Crystal  Space group  System  Functional  Volume per atom [Å³ per atom]  observed
NbRuZn  P6_3/mmc, #194  -  r2SCAN  15  -
Bi2S3  R-3c  +1.6% uniaxial strain along [0001]  rSCAN  28  unstrained Bi2S3 (Pnma): volume = 24.91 Å³/atom (diffraction)
double perovskite Sr2AlTaO6  -  +1.2% axial strain in the [001] direction  r2SCAN  12  -
RbCsAg3AuP2  Cm  -  r²SCAN+SOC  32  -
Sn2CSi  C2  -  PET-MAD-S 1.6 (machine-learned potential)  20  -
Ba3MgTe4  Pm-3m, #221  -  HSE06  40  -
Cu2SnTe3  Imm2, #44  ε_biax = +1.6% in the (001) plane  LDA  28  -
ordered Sn0.2Ge0.1Si0.7  Imm2, #44  -  PET-OMat-S (machine-learned potential)  23  -